formula; symmetry; case; method; remark; calculated band gap [eV]; measured
InYAl₂N₄; P3m1; biaxially strained by +1.5% in the (0001) plane; M06-2X; -; 5.1; -
L10 NbIr; -; biaxially strained by -0.8% in the (100) plane; DFT-r2SCAN; -; 0.0; unstrained NbIr (phase not stated): band gap 0 eV (a metal, no gap)
Ta₂Nb₂MoP₅; P-6m2; -; BEEF-vdW; -; 0.0; -
Cr₅B₃; I4/mcm; under 12 GPa pressure; DFT-HSE06; -; 0.0; Cr5B3 (I4/mcm) at ambient pressure: band gap 0 eV (metallic, no gap)
CS₂; P4₂/mnm; -; DD-r²SCANH; -; 5.7; -
Y₂Co₃NiSi₄; C222; -; DFT-HSE06; -; 0.0; -
Mn₃SiTe₄; I-42m; -; DFT-r2SCAN; not the ground state; 0.0; -
In₂AlP₂As; P3m1; biaxially strained by -0.8% in the (0001) plane; DFT-HSE06; -; 1.4; -
Li₂MoF₆; P312; biaxially strained by -1.5% in the (0001) plane, cell otherwise fixed; DFT-r2SCAN; -; 0.5; -
Mn₂Cl₂BrI; R3m; +0.5% strain applied along the [0001] axis; DFT-HSE06; -; 2.9; -
C3H9ClSi; P21/m; at 4 GPa; TM; -; 6.3; -
Y₆In₃O₂; I4/mmm; biaxially strained by +2.4% in the (001) plane; HISS; -; 0.0; -
Nb4MgC2As; P-6m2; -; DFT-PBEsol; -; 0.0; -
CdI3; C2; +0.8% biaxial strain in the (100) plane; DFT-r2SCAN; -; 2.2; -
WZnAl₂; Pmm2; -; DFT-PBEsol; -; 0.0; -
Zn4GeSb3; Pm-3m; -; DFT-r2SCAN; -; 0.0; -
cooperite (PtS); -; biaxially strained by -0.75% in the (001) plane; DFT (LDA); -; 0.3; PtS (tetragonal, B17, P42/mmc): band gap 0.64 eV (polycrystal, thermal gap, p-type)
TaZnAl₂; P4/mmm; -; WC; -; 0.0; -
SiBr₄; I-43m; -; M06-2X; -; 8.0; -
Al₄Te₄BrClI₂; P1; -; vdW-DF2; -; 1.6; -
Zn3InFeO6; R3m; -; DFT-PBEsol; -; 0.0; -
Pb₄Sn₃S₇; Imm2; -; PBE0; -; 0.8; -
CsAgF4; P4/mmm; -; SCAN; -; 0.0; -
LuSF; P4/nmm; -; DFT-HSE06; -; 2.3; -
Cs₂NbCl₄I₂; I4/mmm; -; HISS+SOC; -; 0.0; -
Cs₄RbKSb₂; P-6m2; -; DFT-HSE06; -; 0.7; -
FeS; P-6m2; on the lattice of TiS; DFT (LDA); -; 0.0; unstrained FeS (hexagonal troilite, P-62c): band gap 0.04 eV
Ge₆SSe₃Te₂; P3m1; biaxially strained by +3% in the (0001) plane, cell otherwise fixed; DFT-HSE06; -; 1.0; -
LuFeGe2; Cmcm; -; DFT-r2SCAN; -; 0.0; -
GeSi₈C; R3m; -; DFT-r2SCAN; -; 0.0; -
Ti₂CrPt₉; P4/mmm; biaxially strained by -1% in the (110) plane; DFT-PBEsol; -; 0.0; -
Nb₄V; I4/m; -; TM; -; 0.0; -